DFT results

BiIn3O6 (No. 146); LDA; K_0: 153 GPa
RuFeTe4 (No. 10); LDA; K_0: 123 GPa
carbon (No. 227); PBEsol; K_0: 435 GPa [experimental value: bulk modulus = 442 GPa (diamond)]
AgCu3Co2Bi2 (R3m); MACE-MPA-0 (machine-learned potential); K_0: 64 GPa
HfZrAlN3 (No. 156); PET-OMat-S (machine-learned potential); K_0: 241 GPa
ordered W0.25Mo0.75S2 (No. 44); PET-OMat-S+D3(BJ) (machine-learned potential); K_0: 59 GPa
ordered Si0.5Ge0.5 (No. 156); PBEsol; K_0: 82 GPa
niobium phosphide (No. 109); r2SCAN; K_0: 196 GPa [experimental value: bulk modulus = 207 GPa (synchrotron XRD in a diamond anvil cell)]
rutile germania (No. 136); PET-OMat-S (machine-learned potential); K_0: 198 GPa [experimental value: bulk modulus = 259 GPa (tetragonal)]
fcc gold; r2SCAN; K_0: 155 GPa [experimental value: bulk modulus = 173 GPa]
Ba2GeTe3 (P-3m1); SevenNet-0 (machine-learned potential); K_0: 32 GPa
TaRuC2 (No. 123); PBE; K_0: 312 GPa
WSiC2 (No. 6); PET-OMAD-S (machine-learned potential); K_0: 227 GPa
HfWC2 (No. 123); PET-MAD-S 1.6 (machine-learned potential); K_0: 295 GPa
Hf2CSi (No. 26); PET-OMAD-S (machine-learned potential); K_0: 191 GPa
KMgBi (No. 129); PBEsol; K_0: 22 GPa
ScYAl2N4 (No. 111); PET-OMAD-S+D3(BJ) (machine-learned potential); K_0: 163 GPa
CdZn2Te3 (P3m1); Stillinger-Weber (force field); K_0: 50 GPa
Na2NbBiO6 (No. 146); MACE-MPA-0 (machine-learned potential); K_0: 67 GPa
MgHg2S2Se (No. 156); SevenNet-l3i5 (machine-learned potential); K_0: 46 GPa
NbSn3S8 (No. 166); MACE-MPA-0 (machine-learned potential); K_0: 40 GPa
ordered Mg0.2Cd0.2Zn0.6S (No. 160); MACE-MPA-0+D3(BJ) (machine-learned potential); K_0: 69 GPa
Ga2AlP2Sb (P3m1); MACE-MPA-0 (machine-learned potential); K_0: 67 GPa
ZrTiCo2Sb2 (P-4m2); PBEsol; K_0: 152 GPa
GeSi5C5Sn (Pm); PET-MAD-S 1.6 (machine-learned potential); K_0: 170 GPa
ordered NiSi0.25Ge0.75 (No. 31); PET-OMat-S (machine-learned potential); K_0: 140 GPa
BaPbHf2O6 (P4/mmm); PBEsol; K_0: 179 GPa
La2YAl3O9 (No. 164); r2SCAN+D3(BJ)-ATM; K_0: 218 GPa
ordered Sc0.5In0.5N (No. 141); SevenNet-0+D3(BJ) (machine-learned potential); K_0: 183 GPa
Li6CuGa (P-6m2); PET-OMAD-S (machine-learned potential); K_0: 24 GPa
ordered CaZr0.5Ti0.5O3 (No. 123); rigid-ion Morse (force field); K_0: 180 GPa
rock-salt indium nitride; PBEsol; K_0: 179 GPa [experimental value: bulk modulus = 170 GPa]